{"compound": "zinc thiogallate (ZnGa2S4)", "system": "(101)-cut slab, about 9 Å thick (on the ordered crystal's own axes), with Te for the outermost S", "method": "SCAN", "ionization energy [eV]": 5.7}
{"compound": "trigonal Mo4S3Te5", "space_group": "P3m1", "system": "P incorporated on the Te sublattice (site 1 of 5), 1 in 15", "method": "rev-vdW-DF2", "lattice constant a [Å]": 3.382, "lattice constant c [Å]": 26.39, "mean distance from the doped site to its 3 nearest neighbours [Å]": 2.457, "change in volume per atom [%]": -1.707}
{"compound": "monoclinic Si2GeN4", "space_group": "P21/m", "system": "(010)-oriented surface, 7.4 Å film", "method": "PBE+D3(BJ)", "remark": "doubtful: it includes the strain energy of another functional's geometry", "surface energy [J/m2]": 2.7}
{"compound": "hexagonal pentatantalum trisilicide", "space_group": "P63/mcm", "system": "Mo incorporated on the Ta sublattice (8-fold site), 1 in 20", "method": "PBEsol", "density of states within about 0.4 eV of the Fermi level [states/eV per atom]": 0.616}
{"compound": "Ba2PCl", "space_group": "R-3m", "system": "neutral P vacancy, 28-atom cell", "method": "LDA", "mean outward shift of the defect site's first shell of neighbours [Å]": 0.054, "largest shift of a host atom [Å]": 0.057}
{"compound": "trigonal CoZnOS", "space_group": "P3m1", "system": "(11-20)-oriented surface, 3.4 Å film", "method": "LDA", "computed band gap [eV]": 0.0}
{"compound": "tetragonal Ba2HfZrO6", "space_group": "P4/mmm", "system": "N incorporated on the O sublattice (next to 2 Hf), 1 in 18", "method": "AM05", "remark": "doubtful: it includes the strain energy of another functional's geometry", "substitution energy [eV]": 5.3}
{"compound": "rhombohedral Si2C3", "space_group": "R-3m", "method": "PBEsol", "lattice constant a [Å]": 2.999, "lattice constant c [Å]": 36.71}
{"compound": "B-tantala", "system": "(001)-oriented surface, 8.1 Å film", "method": "PBEsol", "computed smallest direct gap [eV]": 2.978, "observed": "bulk Ta2O5 (Amm2): band gap 4.0 eV (powder, diffuse reflectance)"}
{"compound": "orthorhombic Zn3S2Se", "space_group": "Imm2", "system": "(010)-oriented surface, 17.3 Å film", "method": "PBEsol", "electron affinity [eV]": 3.9}
{"compound": "ZrTiSi2", "space_group": "Pmc21", "system": "(010) surface, 10.3 Å film", "method": "LDA", "density of states within about 0.2 eV of the Fermi level [states/eV per atom]": 0.719}
{"compound": "2H-molybdenum ditelluride", "space_group": "P63/mmc", "system": "under +1% of biaxial strain in the (0001) plane", "method": "rev-vdW-DF2", "lattice constant a [Å]": 3.570, "lattice constant c [Å]": 13.98, "observed": "unstrained MoTe2 (hexagonal, P63/mmc): a = 3.52, c = 13.97 Å"}
{"compound": "orthorhombic NaLiC2", "space_group": "Imm2", "system": "(100)-oriented surface, 8.1 Å film", "method": "HSE06@PBE", "ionization energy [eV]": 5.6}
{"compound": "rhombohedral GeBiSbSe4", "space_group": "R3m", "system": "isolated sheet, 1 layer", "method": "rev-vdW-DF2", "formation energy [eV/atom]": -0.2}
{"compound": "rhombohedral K2BiSbO6", "space_group": "R3", "method": "PBEsol", "remark": "doubtful: it includes the strain energy of another functional's geometry", "formation energy [eV/atom]": -1.5}
{"compound": "Sb2S3", "space_group": "Pnma", "system": "sheet, 2 layers", "method": "PET-OMAD-S+D3(BJ) (machine-learned potential)", "cleavage energy [J/m2]": 0.9}
{"compound": "monoclinic ZrSSe", "space_group": "C2/m", "system": "isolated sheet, 1 layer", "method": "LDA", "electron affinity [eV]": 5.6}
{"compound": "rhombohedral ZnGe2SiTe2", "space_group": "R3m", "system": "neutral Ge vacancy (next to 3 Ge and 1 Zn), 24-atom cell", "method": "PBE+D3(BJ)", "density of states within about 0.4 eV of the Fermi level [states/eV per atom]": 0.343}
{"compound": "cubic Ba2ZrTiO6", "space_group": "Fm-3m", "system": "neutral Ti antisite on the Zr site, 40-atom cell", "method": "PBEsol", "mean outward shift of the defect site's first shell of neighbours [Å]": -0.075, "largest shift of a host atom [Å]": 0.155}
{"compound": "monoclinic Ga3Al3Sb3Bi2As", "space_group": "Cm", "method": "HSE06", "remark": "doubtful: it includes the strain energy of another functional's geometry", "energy of mixing from GaAlSbBi and GaAlSbAs in the R3m structure [meV/atom]": -1.499}
{"compound": "ilmenite-type nickel(II) titanate", "method": "rigid-ion Morse (force field)", "remark": "not the ground state", "volume [Å³/atom]": 10, "observed": "volume 10.11 Å³/atom (diffraction)"}
{"compound": "rhombohedral PtNi3Al4", "space_group": "R3", "system": "Ga incorporated on the Al sublattice (next to 6 Al, 6 Ni and 1 Pt), 12.5% Ga", "method": "PBEsol", "remark": "doubtful", "density of states within about 0.4 eV of the Fermi level [states/eV per atom]": 0.263}
{"compound": "tetragonal SrPbHf2O6", "space_group": "I-42m", "system": "(100)-oriented surface, 5.7 Å film", "method": "PBEsol", "surface energy [J/m2]": 1.1}
{"compound": "monoclinic Zn3Cd2S3Se2", "space_group": "Cm", "method": "PBE", "density [g/cm³]": 4.729, "mean distance to the nearest neighbour [Å]": 2.421, "lattice constant a [Å]": 13.47, "lattice constant b [Å]": 4.056, "lattice constant c [Å]": 9.925, "β of the conventional cell [°]": 119.0}
{"compound": "trigonal Al2CS", "space_group": "P3m1", "method": "MACE-MPA-0+D3(BJ) (machine-learned potential)", "lowest optical phonon at the zone centre (negative if imaginary) [cm⁻¹]": 151.7}
{"compound": "WMoS4", "system": "vanadium incorporated on the Mo sublattice in a sheet, under +2% of biaxial strain in its plane, 16.7% V", "method": "PBE", "height between the outermost atoms [Å]": 3.087, "mean distance from the doped site to its 6 nearest neighbours [Å]": 2.391, "change in area per atom [%]": 0.000}
{"compound": "In2Al5AsSb4P2", "space_group": "Cm", "method": "PET-MAD-S 1.6 (machine-learned potential)", "bulk modulus [GPa]": 57}
{"compound": "tetragonal LaSbTe", "space_group": "P4/nmm", "system": "(100)-oriented surface, 8.8 Å film", "method": "LDA", "electron affinity [eV]": 4.5}
{"compound": "cubic germanium nitride (Ge3N4)", "space_group": "I-43d", "system": "neutral Ge vacancy, 28-atom cell, N-rich", "method": "rSCAN", "remark": "doubtful: it includes the strain energy of another functional's geometry", "formation energy [eV]": 7.6}
{"compound": "alpha-quartz silica", "system": "neutral Si vacancy, 27-atom cell", "method": "HSE06@PBE", "computed widest gap near the Fermi level [eV]": 3.981, "computed gap between filled and empty levels [eV]": 0.987, "net spin moment of the cell [μB]": 4, "largest spin moment on one atom [μB]": 0.583, "observed": "undoped SiO2 (quartz, P3121): band gap 9.0 eV (approximate)"}
{"compound": "triclinic SnPbGe2Si20", "space_group": "P1", "method": "GFN1-xTB (tight binding)", "transverse speed of sound in a polycrystal [km/s]": 3.553, "elastic Debye temperature [K]": 413.2}
{"compound": "CrTe", "system": "(10-10) film, about 10 Å thick, with Se for the outermost Te", "method": "HSE06", "largest spin moment on one atom [μB]": 3.966}